DFT results

Crystal & Space group & Case & Method & Calculated band gap [eV] & experiment \\
\hline
PbSiS3 & R3c & uniaxially strained by +2% along [0001], zero transverse strain & SCAN & 1.7 & - \\
CsReN2F2 & C2/c & - & PBE0@PBE & 2.6 & - \\
MoPtS3Se & Pm & - & r²SCAN & 0.0 & - \\
Ga2AlPAs2 & Pm & under biaxial strain of +2% in the (001) plane, other dimensions fixed & PBE+D3(BJ) & 0.9 & - \\
wurtzite indium phosphide & - & - & HSE06@PBE & 1.4 & InP (P63mc): band gap 1.42 eV (nanostructure, 300 K, photoluminescence) \\
SrNi5 & P6/mmm & using the LaNi5 cell parameters & PBE & 0.0 & - \\
BaSrZr2O6 & Fm-3m & at p = 16 GPa & HSE06@PBE & 5.3 & - \\
KLiNb2O6 & R32 & - & HSE06@PBE & 3.8 & - \\
Al2AsSb & Pmn2_1 & - & PBE0 & 2.2 & - \\
Pb2TiSnO6 & P4/mmm & - & PBE & 1.7 & - \\
Cu2ZnSnSSe3 & Cm & +3% (001) biaxial strain & HSE06 & 0.5 & Cu2ZnSn(S0.25Se0.75)4 (alloy, kesterite, I-4): optical gap 1.1 eV (film, solar cell absorber, S/(S+Se) ratio by EDS, external quantum efficiency) \\
Ga2BAl3N6 & P31m & +1% (0001) biaxial strain & SCAN & 3.6 & - \\
tetragonal potassium hydrogen difluoride & - & uniaxial strain ∥ [100]: +1.5% & GW (G0W0@PBE) & 11.0 & - \\
Co4Mn3Al & Im-3m & - & PBE & 0.0 & - \\
Ge3Si3N8 & Pm & +1.5% (100) biaxial strain & BLYP & 3.2 & - \\
Ba2AuSbS4 & Pmmm & at 1 GPa & PBEsol & 0.0 & - \\